Simulation summary

A (10-11) film of Co2PtNi2 (about 9 Å thick (on the ordered crystal's own axes), with Mn for the outermost Co) was studied in HSE06, where its calculated band gap E_g equals 0.00 eV.
Within PBEsol+SOC, the (10-10) Mn3 Si1 Ti2 surface (P63/mmc, No. 194) (4.1 Å thick film) is found to have a calculated band gap E_g of 0.00 eV.
the (110) Ga5 La4 Y1 surface (P4/mmm, No. 123) (7.8 Å thick film) was studied in HSE06, where its calculated band gap E_g equals 0.00 eV.
ordered Ag2SiTe0.5Se2.5 (Cm, No. 8) was studied in HSE06, where its calculated band gap E_g equals 0.81 eV.
Within PBEsol, Ag2GeS3 (Cmc21) is found to have a calculated band gap E_g of 0.43 eV. Experiment gives it an optical gap of 2.04 eV (extrapolated as for an indirect gap, at an unstated temperature, by diffuse reflectance, on a polycrystalline sample).
the (010) Ag1 S3 Sc1 Sn1 surface (Cmcm, No. 63) (6.8 Å thick film) was studied in GAM, where its calculated band gap E_g equals 1.80 eV.
La2 Pd1 Rh1 (Pm, No. 6) was studied in PBEsol+DMFT, where its calculated band gap E_g equals 0.00 eV.
A sheet of Br1 Sb1 Te1 (P3m1, No. 156) (layer count 2) was studied in rVV10, where its calculated band gap E_g equals 0.58 eV.
Se1 Si2 (Cmcm, No. 63) was studied in rVV10, where its calculated band gap E_g equals 0.00 eV.
Within HSE06, the (10-10) Mg3 Rh4 V1 surface (R-3m, No. 166) (3.7 Å thick film) is found to have a calculated band gap E_g of 0.00 eV.
Within mBJ, ordered CdSe0.25S0.25Te0.5 (I-4, No. 82) is found to have a calculated band gap E_g of 1.80 eV.
Within HISS, Rh3Cu7 (C2/m) is found to have a calculated band gap E_g of 0.00 eV.
The (101) surface of Sr3Au2Sn (P4/mmm) (10.8 Å film) was studied in HSE06, where its calculated band gap E_g equals 0.00 eV.
Within HSE06, a (100) film of Ca1 In1 N1 (ca. 11 Å thick, in the ordered crystal's own setting) is found to have a calculated band gap E_g of 0.00 eV.
Within mTASK, Ge1 Se6 Si1 Sn1 (C2, No. 5) is found to have a calculated band gap E_g of 2.27 eV.
The (001) surface plane of Li2O (lithia) (Pnma, No. 62) (14.6 Å thick film) was studied in HSE12s, where its calculated band gap E_g equals 4.06 eV. As measured, bulk Li2O (Fm-3m) has a band gap of 8.0 eV.
The (10-11) surface of CaMg3 (P63/mmc) (7.9 Å film) was studied in HSE06, where its calculated band gap E_g equals 0.00 eV.
Within HSE06, a (101) film of Pt1 Te1 (ca. 14 Å thick, outermost tellurium exchanged for oxygen) is found to have a calculated band gap E_g of 0.74 eV.
B2 RhAl (Pm-3m) was studied in sX-LDA, where its calculated band gap E_g equals 0.00 eV.
Within r2SCAN, L21 Co2MnGa is found to have a calculated band gap E_g of 0.00 eV. As measured, it has a band gap of 0 eV (a metal, no gap).
Within HSEsol, a (100) film of F3 H1 Mg1 Rb2 (thickness ≈ 10 Å, indexed as {100} in the underlying tetragonal cell) is found to have a calculated band gap E_g of 4.68 eV.
Within r2SCAN+D3(BJ)-ATM, the (010) Bi2 Ca1 Nb1 O8 surface (Cmmm, No. 65) (3.6 Å thick film) is found to have a calculated band gap E_g of 0.00 eV.
Within HSE06, a (110) film of Ag1 Bi1 Mg1 (ca. 12 Å thick, outermost silver exchanged for gold) is found to have a calculated band gap E_g of 0.00 eV.
Within HSE06, the (11-20) Ir3 Zn1 surface (P-6m2, No. 187) (5.4 Å thick film) is found to have a calculated band gap E_g of 0.00 eV.
Within r2SCAN, the (001) surface of SrCa2Ir (Cmcm) (4.6 Å film) is found to have a calculated band gap E_g of 0.00 eV.
The (110) surface of Ga2Al3N5 (I4/mmm) (8.2 Å film) was studied in HSE06, where its calculated band gap E_g equals 2.91 eV. Experimentally, Al0.6Ga0.4N (alloy, wurtzite, P63mc) has a band gap of 4.72 eV (film, 295 K, optical transmission).
the (010) Cu2 Mg1 S1 Se3 Si1 surface (Cm, No. 8) (4.0 Å thick film) was studied in PBEsol+D3, where its calculated band gap E_g equals 2.27 eV.
Within LDA, Ir1 La1 Zn1 (P-6m2, No. 187) is found to have a calculated band gap E_g of 0.00 eV.
Within HSE06, Br4 I2 Rb2 Te1 (I4/m, No. 87) is found to have a calculated band gap E_g of 2.47 eV.
Within HSE06, the (110) C1 Mo2 N3 Nb2 surface (P2/m, No. 10) (5.1 Å thick film) is found to have a calculated band gap E_g of 0.00 eV.
Within HSE06, UCo (I213) is found to have a calculated band gap E_g of 0.16 eV.
Within HSE06, a (110) film of Au3 Hf2 (ca. 7 Å thick, outermost gold exchanged for mercury) is found to have a calculated band gap E_g of 0.00 eV.